At the WC level, CoWP (Pnma) (-1.5% biaxial strain in the (001) plane) shows a calculated electronic band gap of 0.00 eV. At the HSEsol level, rock salt InN (No. 225) shows a calculated electronic band gap of 0.89 eV. In the lab, InN (P63mc) shows a band gap of 0.7 eV (300 K, direct). According to GGA-PBEsol, GeHf2N4 (Pm) has a calculated electronic band gap of 1.55 eV. According to HSE06@PBE, SnS$_{2}$O$_{6}$ (No. 205) (at the lattice parameters of SnSe$_{2}$O$_{6}$) has a calculated electronic band gap of 3.24 eV. According to r2SCAN+D3(BJ), NbW$_{3}$S$_{8}$ (No. 44) (-3% (010) biaxial strain, out-of-plane dimension fixed) has a calculated electronic band gap of 0.00 eV. At the revTPSS level, Cs2Al2Br3Cl3 (Fmm2) (on the lattice of Cs2Tl2Br3Cl3) (remark: doubtful: a control may not isolate what it is meant to, or may not be quite as described) shows a calculated electronic band gap of 2.47 eV. At the PBE0@PBE level, BaSb$_{2}$O$_{6}$ (No. 162) shows a calculated electronic band gap of 5.41 eV. At the GGA-PBEsol level, sphalerite (ZnS) shows a calculated electronic band gap of 2.08 eV. In experiments on it, the band gap is 3.84 eV (β, zincblende). At the GGA-PBEsol level, Hf2ZrTiSi4 (Pm) (+3% biaxial strain in the (001) plane) shows a calculated electronic band gap of 0.00 eV. At the r2SCAN+rVV10 level, PdIrSi (No. 38) shows a calculated electronic band gap of 0.00 eV. At the HSE06@PBE level, TaNbO$_{5}$ (No. 6) (uniaxially strained by +2% along [001], zero transverse strain) shows a calculated electronic band gap of 3.66 eV. At the GW (G0W0@PBE) level, tetragonal ZrOS (P4/nmm) shows a calculated electronic band gap of 1.53 eV. According to HSEsol, chalcopyrite CuGaSe$_{2}$ (-0.5% uniaxial strain parallel to [110]) has a calculated electronic band gap of 1.28 eV. As measured, unstrained CuGaSe2 (chalcopyrite, I-42d) has a band gap of 1.63 eV (298 K). According to HSE, an isolated sheet of SnSe has a calculated electronic band gap of 1.24 eV. At the AM05 level, Fe4SeTe3 (P-6m2) shows a calculated electronic band gap of 0.00 eV. At the PBE+D3(BJ) level, SnS$_{2}$ (No. 122) shows a calculated electronic band gap of 1.64 eV. In the lab, SnS2 (P-3m1) shows a band gap of 2.28 eV (single crystal, 300 K, indirect, XPS and IPES). According to GGA-PBEsol, an isolated sheet of MoSe$_{2}$ (in-plane ε$_{xx}$ = ε$_{yy}$ = +1.5%) has a calculated electronic band gap of 1.43 eV. At the PBE0 level, Al4TeSeS2 (P3m1) (at the lattice parameters of Ga4TeSeS2) shows a calculated electronic band gap of 1.88 eV. At the PBEsol+D3 level, cubic perovskite BaGeO$_{3}$ (starting from the Pm-3m structure) shows a calculated electronic band gap of 0.00 eV. According to HSE, an isolated sheet of WMoSTe$_{3}$ has a calculated electronic band gap of 1.73 eV. At the r2SCAN+D3(BJ) level, Cd$_{6}$Se$_{5}$Te (No. 146) (+1% uniaxial strain parallel to [0001]) shows a calculated electronic band gap of 1.05 eV. According to GGA-PBE, GeSi$_{2}$O$_{6}$ (No. 5) (+0.5% uniaxial strain parallel to [010]) has a calculated electronic band gap of 4.56 eV. According to GGA-PBEsol, MnNiS2 (R-3m) (remark: doubtful) has a calculated electronic band gap of 0.00 eV. At the HSE06@PBE level, Cd$_{2}$InGa$_{3}$O$_{8}$ (No. 166) shows a calculated electronic band gap of 2.87 eV. According to r²SCAN, HgCd$_{2}$S$_{2}$Se (No. 156) (applied [0001]–[11-20] shear of +4.5%) has a calculated electronic band gap of 0.43 eV. According to GW (G0W0@PBE), wurtzite MgTe (biaxial ε$_{∥}$ = +0.75%, (0001) plane) has a calculated electronic band gap of 3.44 eV. Experiment gives unstrained MgTe (β, wurtzite, P63mc) a band gap of 3.49 eV (direct). According to PBE+D3(BJ), MgO (No. 225) has a calculated electronic band gap of 4.80 eV. Experiment gives MgO (Fm-3m) a band gap of 7.7 eV (direct, optical). At the HSE06@PBE level, InAlO$_{3}$ (No. 12) shows a calculated electronic band gap of 4.00 eV. According to PBE+D3(BJ), Nb$_{2}$Pt$_{3}$SSe$_{9}$ (No. 156) has a calculated electronic band gap of 0.00 eV. According to PW91, matlockite (PbFCl) (No. 129) has a calculated electronic band gap of 3.44 eV. Experimentally, it has a band gap of 5.2 eV (single crystal, reflection spectroscopy). At the LDA level, an isolated sheet of Zr$_{3}$SSe$_{2}$Te$_{3}$ shows a calculated electronic band gap of 0.00 eV. At the GGA-PBEsol level, PtCu (No. 194) shows a calculated electronic band gap of 0.00 eV.